Computed values

compound, symmetry, case, measured, functional, remark, result
MnAg₂AuS₄, No. 121, +0.5% biaxial strain in the (001) plane, -, PBEsol+DMFT, -, largest local d moment surviving at long times in the paramagnet 2.820 μB; largest instantaneous d-shell magnetic moment 3.224 μB
AgZn2AlS4, I-42m, -, -, TM, -, hole effective mass m_h* harmonically averaged over directions 0.649 m_0
ordered GaAs₀.₈Sb₀.₂, No. 119, -, -, GFN1-xTB (tight binding), -, VRH shear modulus G 26.52 GPa; Young's modulus (Voigt–Reuss–Hill average) 68.74 GPa; C11 96.26 GPa; C12 28.34 GPa; C13 43.52 GPa; C33 82.00 GPa
Hf5ZrGa3N3, Cm, -, -, HSE06 hybrid DFT, -, computed bandgap energy 0.00 eV
β1-trinickel silicide, -, +2% uniaxial strain along [110], unstrained Ni3Si (Pm-3m): density = 7.857 g/cm³ (X-ray), r2SCAN meta-GGA, -, density 8.083 g/cm3; mean nearest-neighbour distance 2.446 angstrom; minimum first-shell distance around Ni 2.446 angstrom; distance from Ni to its farthest first-shell neighbor 2.499 angstrom; mean strain normal to the load axis -0.560 %
CuPt-ordered In₀.₅Al₀.₅P, -, "-3% biaxial strain in the (0001) plane, other dimensions held", "In0.5Al0.5P (zincblende random alloy, F-43m): smallest direct gap = 2.6 eV (film, low-temperature optical absorption)", HSE06 hybrid DFT, -, computed smallest direct gap 2.659 eV; energy difference ΔE with respect to the unstrained lattice 27.15 meV/atom; mean in-plane stress σ_∥ (positive = tensile) -6.555 GPa
PbMg₄SeTe₄, No. 139, at 4 GPa, -, HSE06 hybrid DFT, -, V/N 25.0 Å^3/atom
Hf₃ZrN, No. 221, -, -, DFT-LDA, -, softest optical mode frequency at q = 0 (negative if unstable) 120.4 cm^-1
SeAs₂O₆F₂, No. 147, -, -, rVV10, -, hole effective mass m_h* harmonically averaged over directions 3.266 m_0; VRH shear modulus G 18.43 GPa; Young's modulus (Voigt–Reuss–Hill average) 45.69 GPa; C11 73.37 GPa; C12 14.44 GPa; C13 16.67 GPa
LuCuO₂, No. 194, -, -, PET-OMAD-S (machine-learned potential), -, VRH shear modulus G 46.13 GPa; Young's modulus (Voigt–Reuss–Hill average) 123.4 GPa; C11 197.6 GPa; C12 34.05 GPa; C13 93.57 GPa; C33 406.7 GPa
LiIrBi₂O₆, No. 146, -3.6% biaxial strain in the (11-20) plane, -, DFT (PBEsol), -, softest optical mode frequency at q = 0 (negative if unstable) 91.18 cm^-1
LiBeAs, No. 129, -, -, MS-B86bl, -, E_f -0.52 eV per atom
MgZr₄Cu, No. 123, -, -, r²SCAN+SOC, -, V/N 21.3 Å^3/atom
SrZnOTe, No. 186, -, -, DFT-LDA, -, computed smallest direct gap 1.717 eV
ordered Al₁.₅Ga₀.₅STe₂, No. 1, -, -, r2SCAN meta-GGA, -, E_f -0.70 eV per atom
antiperovskite Sr₃SnO, No. 221, +1.2% biaxial strain in the (001) plane, -, r2SCAN meta-GGA, without LO-TO splitting, highest optical phonon frequency at Γ 261 cm^-1
Hf₃Pt₂SSe₉, No. 156, -, -, rVV10, -, softest optical mode frequency at q = 0 (negative if unstable) 12.80 cm^-1
marcasite FeS2, Pnnm, +0.75% biaxial strain in the (001) plane, unstrained FeS2 (Pnnm): volume = 13.61 Å³/atom (diffraction), PET-OMat-S (machine-learned potential), -, V/N 13.7 Å^3/atom
ordered NbS₀.₅Se₁.₅, No. 156, -, -, r²SCAN+D3(BJ), -, cell length a 3.428 angstrom; lattice constant c 12.47 angstrom; density 5.953 g/cm3; mean nearest-neighbour distance 2.555 angstrom
ordered Hf₀.₅Ti₀.₅Au, No. 99, at 10 GPa, -, HSE06 hybrid DFT, -, computed bandgap energy 0.00 eV
V5Ir, Cmmm, -, -, DFT (PBEsol), -, density of states N(E) averaged over approximately E_F ± 0.2 eV 0.648 states/eV per atom; VRH shear modulus G 102.8 GPa; Young's modulus (Voigt–Reuss–Hill average) 270.0 GPa; ν_VRH 0.313; longitudinal wave speed c_L in a polycrystal 6.290 km s⁻¹; transverse acoustic velocity v_T in polycrystalline form 3.281 km s⁻¹
K₂YRuO₆, No. 225, -, -, PET-OMAD-S (machine-learned potential), -, longitudinal wave speed c_L in a polycrystal 6.815 km s⁻¹; transverse acoustic velocity v_T in polycrystalline form 3.804 km s⁻¹; elastic Debye temperature θ_D 527.1 K
K₂AcLuSe₄, No. 10, -, -, DFT-LDA, -, computed smallest direct gap 1.960 eV
ordered SnS₁.₂₅Se₀.₇₅, No. 156, -, -, rVV10, -, cell length a 7.625 angstrom; lattice constant c 5.930 angstrom; density 4.850 g/cm3; mean nearest-neighbour distance 2.667 angstrom; average distance from S to its 3 nearest neighbors 2.648 angstrom
LiHfNO, Pmmn, -, -, BLYP, -, V/N 11.3 Å^3/atom
MgCoSb, No. 216, -, -, r2SCAN meta-GGA, -, cell length a 6.002 angstrom; density 6.297 g/cm3; mean nearest-neighbour distance 2.599 angstrom; average distance from Co to its 8 nearest neighbors 2.599 angstrom
ordered Mg₀.₂Hg₀.₄Zn₀.₄O, No. 160, -, -, DFT (PBEsol), without LO-TO splitting, highest optical phonon frequency at Γ 592 cm^-1
LaZn₂Sb, No. 123, -, -, MACE-MPA-0 (machine-learned potential), -, bulk modulus B 49 GPa
ordered Mg₁.₅Cd₀.₅Pd₃Si, No. 160, -, -, r2SCAN meta-GGA, -, V/N 16.1 Å^3/atom
yttrium niobate, No. 36, -, -, MACE-MPA-0 (machine-learned potential), -, bulk modulus B 101 GPa
zinc metavanadate, No. 38, at 4 GPa, "ZnV2O6 (C2/m) at ambient pressure: highest zone-centre phonon = 914 cm⁻¹ (powder, Raman)", DFT (PBEsol), without LO-TO splitting, highest optical phonon frequency at Γ 1061 cm^-1
ordered W₀.₇₅Mo₀.₂₅, No. 129, on the lattice of Ta3Mo, -, r²SCAN+SOC, doubtful, density of states N(E) averaged over approximately E_F ± 0.2 eV 0.425 states/eV per atom